DFT results

| Formula | Symmetry | System | Method | Remark | Result | experimental value |
|---|---|---|---|---|---|---|
| Ba2RuCdO6 | #12 | - | HSE | doubtful: the cell isn't fully relaxed | calculated bandgap energy 1.00 eV | - |
| BeCdGeSO3 | P1 | - | GGA-PBEsol | - | Debye temperature (elastic) 390.4 K | - |
| Ru5Ge | #10 | uniaxially strained by +2% along [010] | LDA | - | mean density of states in a window of roughly ±0.2 eV centred on EF 1.077 states/eV per atom | - |
| PtGeSe2Te2 | #2 | - | rVV10 | - | cell volume per atom 25.0 Å3/atom | - |
| BeCd3Te3S | #8 | - | PET-MAD-S 1.6 (machine-learned potential) | - | cell volume per atom 28.8 Å3/atom | - |
| Ca2MgPd2 | #71 | biaxially strained by +1.6% in the (001) plane | LDA | - | cell volume per atom 21.4 Å3/atom | - |
| MgBi2O6 | P-31m | - | HSE | - | calculated bandgap energy 1.76 eV | MgBi2O6 (P42/mnm): band gap = 1.8 eV (powder, optical band gap) |
| Sc2ZnO4 | #160 | - | GGA-PBEsol | without LO-TO splitting | highest phonon wavenumber at q = 0 (without LO–TO splitting) 658 cm⁻¹ | - |
| TiNiSi-type TiPtGe | - | - | PET-OMAD-S (machine-learned potential) | - | bulk modulus B0 175 GPa | - |
| Ni7Ge | Fm-3m | +3.6% biaxial strain in the (001) plane | optB88-vdW | - | mean density of states in a window of roughly ±0.2 eV centred on EF 1.364 states/eV per atom; spin polarisation in the vicinity of the Fermi level -58.49 %; largest single-site spin moment (m_max) 0.520 μB | - |
| K5H4Cl | #71 | lattice fixed to that of Rb5H4Cl | DD-PBE0 | - | calculated bandgap energy 6.26 eV | - |
| ordered Cd0.2Hg0.4Zn0.4Se | #119 | - | MACE-MPA-0 (machine-learned potential) | - | E_f -0.49 eV/atom | - |
| BeCdHg2Te4 | #111 | - | PET-OMAD-S+D3(BJ) (machine-learned potential) | - | Voigt–Reuss–Hill shear modulus 15.00 GPa; Young's modulus (Voigt–Reuss–Hill average) 40.90 GPa; elastic constant C11 62.21 GPa; elastic constant C12 44.44 GPa; elastic constant C13 43.61 GPa; elastic constant C33 60.21 GPa | - |
| Ti2GeC | #166 | - | LDA (VWN) | - | calculated bandgap energy 0.00 eV | Ti2GeC (MAX phase): band gap = 0 eV (metallic, no gap) |
| W2Mo4RuIr | Pmmm | - | HSE | doubtful: it includes the strain energy of another functional's geometry | E_f 0.04 eV/atom | - |
| ordered Mg0.5Cd0.25Zn0.25Te | #8 | uniaxially strained by +1.5% along [010], zero transverse strain | GGA-PBEsol | without LO-TO splitting | highest phonon wavenumber at q = 0 (without LO–TO splitting) 258 cm⁻¹ | - |
| ordered Cd0.5Zn0.5S | #26 | - | r²SCAN | - | crystal density 4.499 g/cm^3; average nearest-neighbor distance 2.387 Å; lattice constant a 3.951 Å; cell parameter along the b axis 6.936 Å; unit-cell edge length c 6.516 Å; average S-site bond length (4 nearest neighbors) 2.442 Å | - |
| NbPt3 | #69 | - | HSE | - | mean density of states in a window of roughly ±0.4 eV centred on EF 0.360 states/eV per atom; maximum phonon frequency at Γ (simulation cell) 182.4 cm⁻¹ | - |
| cubic Na3Sb | - | uniaxially strained by +1% along [001], zero transverse strain | MACE-MPA-0 (machine-learned potential) | - | elastic strain energy 0.199 meV/atom; uniaxial stress σ (positive in tension) 0.240 GPa | - |
| ordered Ta4Al0.5Ga0.5Ge | #89 | biaxially strained by +1.2% in the (001) plane | r²SCAN | - | mean density of states in a window of roughly ±0.4 eV centred on EF 0.555 states/eV per atom; average in-plane stress (tensile positive) 4.641 GPa | - |
| PbSc2RuO6 | #146 | biaxially strained by +2% in the (0001) plane | HSE | - | largest single-site spin moment (m_max) 1.349 μB; elastic strain energy 8.607 meV/atom; average in-plane stress (tensile positive) 5.418 GPa | - |
| YbPt2Si2 | I4/mmm | - | r²SCAN | doubtful: the average over energy may be far from the value at the Fermi level itself, and can even change the other way | mean density of states in a window of roughly ±0.2 eV centred on EF 1.195 states/eV per atom | - |
| V2Ru5Ir | Amm2 | - | GGA-PBEsol | - | mean density of states in a window of roughly ±0.2 eV centred on EF 1.339 states/eV per atom | - |
| Sc2CoIn | #123 | biaxially strained by -1% in the (100) plane | GGA-PBEsol | - | lowest zone-center optical phonon frequency (negative if imaginary) 105.8 cm⁻¹ | - |
| W2Nb | #63 | biaxially strained by +1.2% in the (100) plane | r²SCAN | - | cell volume per atom 16.8 Å3/atom | - |
| KLaSe2 | #166 | - | GGA-PBEsol | - | electron band mass 0.61 m₀ | - |
| ZnGaAlS2O2 | C2 | -2% biaxial strain in the (001) plane | r²SCAN | - | elastic strain energy 7.467 meV/atom; average in-plane stress (tensile positive) -3.728 GPa | - |
| InGa4Sb3Te3 | #25 | - | HSE | - | calculated bandgap energy 0.80 eV | - |
| BaHgAsH | P4/nmm | - | GGA-PBEsol | - | lowest zone-center optical phonon frequency (negative if imaginary) 41.45 cm⁻¹ | - |
| ordered HgS0.2Se0.8 | #82 | - | GGA-PBEsol | - | elastic constant C44 22.48 GPa; Poisson's ratio νH in the Hill approximation 0.374; longitudinal sound speed in the polycrystalline material 3.016 km s⁻¹; transverse wave speed cT in a polycrystalline solid 1.354 km s⁻¹; Debye temperature (elastic) 149.6 K | - |
| SrMgAg2Zn2 | #164 | - | GGA-PBEsol | - | mean density of states in a window of roughly ±0.2 eV centred on EF 0.409 states/eV per atom; ħω_p (directional average) 5.993 eV; Drude plasma frequency for light polarized in the basal plane 6.710 eV; intraband plasma energy for polarisation parallel to the c axis 4.210 eV; ρ0λ averaged over transport directions 12.03 10⁻¹⁶ Ω m²; (ρλ)_ab 9.896 10⁻¹⁶ Ω m² | - |
| InAl2GaAsBi3 | Pm | at 1 GPa | LDA | - | cell volume per atom 29.2 Å3/atom | - |